Calculations on NbAuAl in P63/mmc with PET-MAD-S 1.6 (machine-learned potential) yield a polycrystalline shear modulus in the Voigt-Reuss-Hill approximation of 64.09 GPa, a VRH-averaged elastic modulus E of 169.1 GPa, a C11 of 248.2 GPa, a C12 of 134.1 GPa, a C13 of 101.4 GPa and a C33 of 238.6 GPa.
Calculations on β-brass (ZnCu) with r2SCAN (remark: without LO-TO splitting) yield a highest-frequency Γ mode without LO–TO splitting of 206 cm-1.
With TASK, we obtain for tetragonal CTe2 in #136 (P = 2 GPa) a m_e* of 0.54 m0.
With PBEsol, we obtain for bcc Sb (P = 1 GPa) a near-Fermi-level density of states (DOS, window half-width ≈ 0.2 eV) of 0.596 states/eV per atom and a ⟨v_F⟩ of 14.73 10⁵ m/s.
With MACE-MPA-0 (machine-learned potential), we obtain for tetragonal niobium phosphide Nb4P5 in #87 a polycrystalline shear modulus in the Voigt-Reuss-Hill approximation of 70.90 GPa, a VRH-averaged elastic modulus E of 176.7 GPa, a C11 of 238.2 GPa, a C12 of 50.99 GPa, a C13 of 35.37 GPa and a C33 of 331.0 GPa.
With HSE06, we obtain for monoclinic Al2InScCu4S4Se4 in #5 (+2% (100) biaxial strain, out-of-plane dimension fixed) a computed band gap E_g of 2.0 eV.
Calculations on hexagonal magnesium scandium oxide Mg2Sc2O5 in #194 (uniaxially strained by -4.5% along [1-100]) with HSE06 yield a V/N of 12 Å³/atom.
With r²SCAN+D3(BJ)-ATM, we obtain for orthorhombic Rh-Cu compound Rh5Cu2 in #71 (uniaxially strained by +1.2% along [001]) (remark: doubtful: the average over energy may be far from the value at the Fermi level itself, and can even change the other way) a near-Fermi-level density of states (DOS, window half-width ≈ 0.2 eV) of 1.255 states/eV per atom.
Calculations on monoclinic BiBaBS4 in #12 with HSE06 yield a formation enthalpy of -1.0 eV per atom.
With PBEsol, we obtain for orthorhombic lead tin sulfide Pb2SnS3 in #59 a polycrystalline shear modulus in the Voigt-Reuss-Hill approximation of 28.93 GPa, a VRH-averaged elastic modulus E of 73.54 GPa, a total energy with respect to the Immm structure of 1.46 meV per atom, a Poisson's ratio (Voigt–Reuss–Hill average) of 0.271, a longitudinal wave velocity of the polycrystalline aggregate of 3.640 km s⁻¹ and a shear sound speed (polycrystalline) of 2.040 km s⁻¹.
Calculations on trigonal Y-Pt-Li compound Y3PtLi2 in #164 with PBEsol yield a computed band gap E_g of 0.0 eV.
Calculations on tetragonal AgH4WNTe4 in #82 with mBJ yield an optical absorption threshold at 10 per micron of 1.134 eV, a R(589 nm) of 33.24 %, a n(589 nm) of 3.162, a k at 589 nm of 1.274, a n(193 nm) of 1.949 and a k at 193 nm of 1.467.
Calculations on tetragonal rubidium chromium oxide Rb3CrO8 in #121 (using the K3CrO8 cell parameters) with PBEsol yield a mean nearest-neighbour distance of 1.781 Å and an average distance from the Rb site to the atoms in its nearest-neighbour shell of 2.882 Å.
Calculations on triclinic SnCd2Se3S in #1 with r2SCAN yield a V/N of 28 Å³/atom.
With SevenNet-0 (machine-learned potential), we obtain for tetragonal lead ruthenium iron oxide Pb3RuFe2O9 in #123 a lowest optical-branch frequency at the BZ center (negative for an imaginary mode) of -90.52 cm-1.
Calculations on tetragonal Cr-Ni compound Cr8Ni in #139 with MACE-MPA-0 (machine-learned potential) yield a lowest optical-branch frequency at the BZ center (negative for an imaginary mode) of 126.7 cm-1.
With PBEsol+D3, we obtain for tetragonal InLiGeS4 in #82 a bulk modulus B_0 of 32 GPa.
Calculations on In4NAs3 in P3m1 (+3% uniaxial strain along [0001], other dimensions held) with HSE06 yield a computed band gap E_g of 0.0 eV.
Calculations on UAsSe in P4/nmm with WC yield a net magnetic moment μ of 0.8 μB per atom. As measured, it has a saturation moment per atom of 0.43 μB (4.2 K, spontaneous moment from easy-axis magnetisation).
Calculations on trigonal cesium thallium mercury antimonide CsTlHg2Sb2 in #164 with MACE-MPA-0 (machine-learned potential) yield a V/N of 37 Å³/atom.
With TM, we obtain for tetragonal zirconium tungsten silicide Zr2WSi2 in #127 ((001) in-plane biaxial strain of +1.6%) a V/N of 17 Å³/atom.
Calculations on orthorhombic Nb6Sc2AsP3 in #38 with PET-OMAD-S (machine-learned potential) yield a polycrystalline shear modulus in the Voigt-Reuss-Hill approximation of 45.77 GPa, a VRH-averaged elastic modulus E of 125.4 GPa, a Poisson's ratio (Voigt–Reuss–Hill average) of 0.370, a longitudinal wave velocity of the polycrystalline aggregate of 5.679 km s⁻¹, a shear sound speed (polycrystalline) of 2.582 km s⁻¹ and an elastic-constant Debye temperature T_D of 340.9 K.
With LDA, we obtain for TiVO4 in I-4m2 (remark: doubtful: it includes the strain energy of another functional's geometry) a formation enthalpy of -3.1 eV per atom.
With LDA, we obtain for monoclinic C10Br8N2 in #14 a m_e* of 2.34 m0.
With r2SCAN, we obtain for tetragonal Ta-Au compound Ta4Au in #87 a V/N of 18 Å³/atom.
Calculations on orthorhombic V-Cu-Ag compound V6Cu3Ag in #38 ((100) in-plane biaxial strain of +1%) with r2SCAN yield a longest center-to-vertex distance in the Ag coordination polyhedron of 3.044 Å and a strain component in the direction normal to (100) of -0.834 %.
Calculations on monoclinic MoKRbCl4Br2 in #5 with r2SCAN yield a V/N of 30 Å³/atom.
Calculations on rhombohedral CaSrCsO6Br in #146 (using the CsSrCaO6I cell parameters) with LDA yield a m_e* of 0.67 m0.
With r2SCAN, we obtain for tetragonal V-Mo compound V5Mo3 in #123 a cell parameter a of 3.049 Å, a unit-cell edge length c of 12.12 Å, a mass density of 7.998 g cm⁻³ and a mean nearest-neighbour distance of 2.628 Å.
Calculations on gamma-Si3N4 (uniaxially strained by -1.6% along [110]) with HSE06 yield a computed lowest direct band-gap energy E_dir of 4.656 eV, a strain-induced change in total energy of 4.658 meV per atom and a uniaxial stress (tension positive) of -11.33 GPa. Experiment gives unstrained Si3N4 (cubic spinel, Fd-3m) a band gap of 4.8 eV (powder, soft X-ray absorption and emission spectroscopy).
With r²SCAN+SOC, we obtain for orthorhombic VTiGe2Si2 in #22 a V/N of 14 Å³/atom.
With HSE06, we obtain for orthorhombic Hf-Pb compound HfPb in #63 a bulk modulus B_0 of 96 GPa.